DFT results

We ran DFT-HSE06 on Al<sub>5</sub>GaN<sub>5</sub>As (No. 1) ((001) biaxial strain, ε<sub>∥</sub> = +2.4%, ε<sub>⊥</sub> = 0) and found that its mean nearest-neighbour distance is 1.972 Å, its minimum distance from N to its nearest neighbors is 1.924 Å and its longest N bond length in the first coordination shell is 2.096 Å.

When Sc<sub>5</sub>Sb<sub>4</sub>S (No. 139) is calculated with PET-OMat-S (machine-learned potential), the atomic volume is 24.1 Å3/atom.

When Ag<sub>2</sub>AlGaSSe<sub>3</sub> (No. 1) is calculated with GW (G₀W₀@r2SCAN), the calculated smallest valence-to-conduction band gap at the same k-point is 2.202 eV.

When CaAgAs (No. 187) is calculated with WC, the electronic density of states near the Fermi level (within about 0.2 eV) is 0.248 states/eV per atom, the average Fermi velocity is 3.934 10⁵ m/s and the ΔE (vs. P63mc phase) is 91.68 meV/atom.

We ran DFT-r2SCAN on CsRbAgBi (No. 40) and found that its electron effective mass is 0.20 mₑ.

When L10 VRh is calculated with r2SCAN+SOC, the atomic volume is 13.4 Å3/atom. When it is measured, the volume is 13.58 Å³/atom (diffraction).

We ran r2SCAN+SOC on Ba2FePbS6 (P4/mmm) and found that its electronic density of states near the Fermi level (within about 0.2 eV) is 0.525 states/eV per atom, its largest atomic spin magnetic moment is 3.197 μ_B and its largest single-atom μ<sub>orb</sub> (magnitude) is 0.063 μ_B.

When LaYO<sub>2</sub>Te (No. 107) ((001) in-plane biaxial strain of -0.8%) is calculated with DFT-HSE06, the strain component in the direction normal to (001) is 0.528 %.

We ran sX-LDA on hcp Ru ((0001) in-plane biaxial strain of +1.6%) and found that its calculated energy gap is 0.00 eV. In the lab, unstrained Ru (hexagonal, P63/mmc) shows a band gap of 0 eV (a metal, no gap).

We ran DFT-PBEsol on Pb<sub>7</sub>S<sub>2</sub>Se<sub>2</sub>Te<sub>3</sub> (No. 12) and found that its E<sub>form</sub> is -0.45 eV per atom.

We ran BEEF-vdW on WTi2S6 (P-6m2) and found that its E<sub>form</sub> is -1.07 eV per atom.

When Bi<sub>4</sub>Se<sub>3</sub> (No. 166) is calculated with LAK, the atomic volume is 34.4 Å3/atom. Experimentally, Bi4Se3 (R-3m) has a volume of 30.08 Å³/atom (diffraction).

We ran DFT-r2SCAN on AuAl<sub>8</sub> (No. 139) and found that its atomic volume is 15.9 Å3/atom.

When orthorhombic SiS<sub>2</sub> is calculated with TASK, the photon energy at which the absorption coefficient reaches 10 μm⁻¹ is 5.600 eV, the R(589 nm) is 10.45 %, the RI at 589 nm is 1.956, the optical extinction coefficient at a wavelength of 589 nm is 0.000, the RI at 193 nm is 2.650 and the optical extinction coefficient at a wavelength of 193 nm is 0.265.

We ran DFT-r2SCAN on CuAsSe4 (I41md) and found that its E<sub>form</sub> is 0.19 eV per atom.

We ran PET-OMat-S (machine-learned potential) on In<sub>4</sub>BNAs<sub>4</sub> (No. 160) and found that its atomic volume is 23.5 Å3/atom.